Calculations on SmRh2 (Fd-3m) with optB86b-vdW yield an energy of formation of -0.70 eV/atom. Experiment gives it a formation enthalpy of -197 kJ/mol (by direct synthesis calorimetry).

With DFT (PBE), we obtain for α-Li2IrO3 (C2/m) an energy of formation of -1.40 eV/atom.

Calculations on hexagonal TiB$_{2}$ with r2SCAN meta-GGA yield an energy of formation of -1.11 eV/atom. When TiB2 (P6/mmm) is measured, the formation enthalpy is -72 kcal/mol (298 K).

With DFT-LDA, we obtain for ICl (#14) an energy of formation of -0.29 eV/atom. In the lab, it shows a formation enthalpy of -8.44 kcal/mol (α, 298 K).

With DFT-LDA, we obtain for cubic Laves phase HoPt$_{2}$ an energy of formation of -1.15 eV/atom.

With r2SCAN meta-GGA, we obtain for Th3P4-type Zr$_{3}$N$_{4}$ an energy of formation of -1.75 eV/atom.

With DFT-LDA, we obtain for orthorhombic RhGe an energy of formation of -0.59 eV/atom. In the lab, RhGe (Pnma) shows a formation enthalpy of -113.8 kJ/mol, or -0.5897 eV/atom (direct synthesis calorimetry).

With r2SCAN+D3, we obtain for C15 HfZn$_{2}$ (#227) an energy of formation of -0.30 eV/atom.